## Ag2H (P-3m1)
GGA-PBE results
average volume per atom: 13.0 Å³/atom

## beta-cristobalite silicon(IV) oxide (I-42d)
rev-vdW-DF2 results
average volume per atom: 14.6 Å³/atom
measured: SiO2 (P3221): volume 12.57 Å³/atom (diffraction)

## YRh3C (Pm-3m)
LDA results
average volume per atom: 13.8 Å³/atom

## 3C-SiC (F-43m), -2% uniaxial strain along [110]
GFN1-xTB (tight binding) results
average volume per atom: 11.1 Å³/atom
measured: unstrained SiC (F-43m): volume 10.35 Å³/atom (diffraction)

## BaMg2Bi2 (P-3m1)
GGA-PBEsol results
average volume per atom: 33.3 Å³/atom
measured: volume 33.63 Å³/atom (diffraction)

## half-Heusler BiNiLu
GGA-PBEsol results
average volume per atom: 20.9 Å³/atom

## GaBAs2 (R3m), +1.5% uniaxial strain along [0001]
r²SCAN results
average volume per atom: 18.3 Å³/atom

## B2 AuMg
MACE-MPA-0 (machine-learned potential) results
average volume per atom: 18.0 Å³/atom
measured: volume 17.31 Å³/atom (diffraction)

## cubic boron monoarsenide (F-43m), +2.4% uniaxial strain along [111]
GGA-PBEsol results
average volume per atom: 13.9 Å³/atom
measured: unstrained BAs (F-43m): volume 13.63 Å³/atom (diffraction)

## boron nitride (P-6m2)
PBE+rVV10L results
average volume per atom: 9.2 Å³/atom
measured: BN (F-43m): volume 5.91 Å³/atom (diffraction)

## GeSi7 (P-4m2)
PET-OMAD-S (machine-learned potential) results
average volume per atom: 20.3 Å³/atom

## TiVC2 (P4/mmm)
PET-OMat-S (machine-learned potential) results
average volume per atom: 9.6 Å³/atom

## cubic aluminum monophosphide, +1% biaxial strain in the (001) plane
PBE+D3 results
average volume per atom: 20.7 Å³/atom

## Heusler LiPd2Ge (Fm-3m), -1% uniaxial strain along [001]
PET-MAD-S 1.6 (machine-learned potential) results
average volume per atom: 13.7 Å³/atom

## zinc-blende BeSe (F-43m), at 12 GPa
GFN1-xTB (tight binding) results
average volume per atom: 15.3 Å³/atom

## PbFCl-type SrFI
rev-vdW-DF2 results
average volume per atom: 26.9 Å³/atom

## YRbS2 (R-3m)
GGA-PBEsol results
average volume per atom: 26.4 Å³/atom
measured: volume 26.95 Å³/atom (302 K, diffraction)

## rock-salt YS (Fm-3m), at 1 GPa
GGA-PBE results
average volume per atom: 20.9 Å³/atom
measured: YS (Fm-3m) at ambient pressure: volume 20.65 Å³/atom (diffraction)

## Sn2GeSi (P-4m2), +3.6% biaxial strain in the (001) plane
LDA results
average volume per atom: 27.6 Å³/atom

## VTaTiC3 (I4mm)
PET-OMat-S (machine-learned potential) results
average volume per atom: 10.2 Å³/atom

## CsCl-type rhodium aluminide, at 6 GPa
rev-vdW-DF2 results
average volume per atom: 13.1 Å³/atom

## rock-salt KBr (Fm-3m)
PET-OMAD-S (machine-learned potential) results
average volume per atom: 35.1 Å³/atom
measured: volume 35.94 Å³/atom (diffraction)

## B1 rubidium chloride, at 1 GPa
GGA-PBE results
average volume per atom: 35.4 Å³/atom
measured: RbCl (Fm-3m) at ambient pressure: volume 35.63 Å³/atom (diffraction)

## CuSn2 (P-3m1)
rVV10 results
average volume per atom: 23.4 Å³/atom